{"formula": "CaPtGa6", "sg": "P4/mmm", "case": "+0.5% biaxial strain in the (001) plane", "xc": "DFT-PBEsol", "calculated energy gap [eV]": 0.00}
{"formula": "cubic CaSiO3 perovskite", "sg": "Pm-3m", "case": "-1.5% uniaxial strain along [001]", "xc": "DFT-HSE06", "calculated energy gap [eV]": 5.91}
{"formula": "ZnO", "sg": "R3m", "xc": "SevenNet-l3i5 (machine-learned potential)", "volume per atom [Å3/atom]": 12.4, "experiment": "ZnO (P63mc): volume = 11.80 Å³/atom (diffraction)"}
{"formula": "PdSn₄", "sg": "Ccce", "xc": "DFT-r2SCAN", "volume per atom [Å3/atom]": 24.2, "experiment": "volume = 23.55 Å³/atom (diffraction)"}
{"formula": "chalcopyrite CuGaS₂", "xc": "DFT (LDA)", "calculated energy gap [eV]": 0.82, "experiment": "band gap = 2.4 eV (chalcopyrite, direct)"}
{"formula": "NiSn₈", "sg": "P-62m", "xc": "PBEsol+DMFT", "max. long-lived d moment (PM state) [Bohr magnetons]": 0.027, "maximum short-time (τ = 0) d-shell moment [Bohr magnetons]": 0.964, "quasiparticle mass enhancement": 1.034}
{"formula": "CuTa₂Sb₃", "sg": "P-4m2", "xc": "DFT-r2SCAN", "elastic modulus C33 [GPa]": 257.7, "elastic modulus C44 [GPa]": 83.14, "polycrystalline Poisson's ratio ν (Hill average)": 0.256, "longitudinal wave speed c_L in a polycrystal [km/s]": 4.670, "S-wave velocity of the polycrystalline material [km/s]": 2.675, "θ_D^el [K]": 327.8}
{"formula": "Pb₃SnTe₄", "sg": "Cmmm", "xc": "MACE-MPA-0 (machine-learned potential)", "Hill shear modulus [GPa]": 20.35, "Young's modulus (Voigt–Reuss–Hill average) [GPa]": 51.83, "polycrystalline Poisson's ratio ν (Hill average)": 0.274, "longitudinal wave speed c_L in a polycrystal [km/s]": 2.957, "S-wave velocity of the polycrystalline material [km/s]": 1.651, "θ_D^el [K]": 167.7}
{"formula": "Gd₃AsO₇", "sg": "C222₁", "xc": "DFT-HSE06", "largest single-site spin moment (m_max) [Bohr magnetons]": 6.841}
{"formula": "TiW₂CrN₄", "sg": "P3m1", "case": "P3m1 order with 14% unlike pairs", "xc": "DFT-r2SCAN", "volume per atom [Å3/atom]": 9.6}
{"formula": "GaAl₅As₆", "sg": "Pmm2", "case": "+2.4% biaxial strain in the (001) plane", "xc": "DFT (LDA)", "volume per atom [Å3/atom]": 22.9}
{"formula": "Fe₆CoGe", "sg": "P4/mmm", "xc": "PET-OMat-S (machine-learned potential)", "incompressibility [GPa]": 143}
{"formula": "HfSn₂S₆", "case": "two-dimensional (2D) nanosheet, +1.2% biaxial strain in its plane", "xc": "HSE06@PBE", "calculated energy gap [eV]": 1.93}
{"formula": "Sc3C2", "sg": "R-3m", "case": "at 5 GPa", "xc": "SG4", "near-Fermi-level density of states (DOS, window half-width ≈ 0.2 eV) [states/eV per atom]": 0.429}
{"formula": "HfZr2Pt2NiAl3", "sg": "Amm2", "xc": "HSE12s", "calculated energy gap [eV]": 0.00}
{"formula": "RbKCu₄Cl₄I₂", "sg": "Pm", "case": "+4.5% biaxial strain in the (100) plane", "xc": "optB88-vdW", "remark": "doubtful", "reciprocal of the direction-averaged inverse hole effective mass [m_0]": 4.808}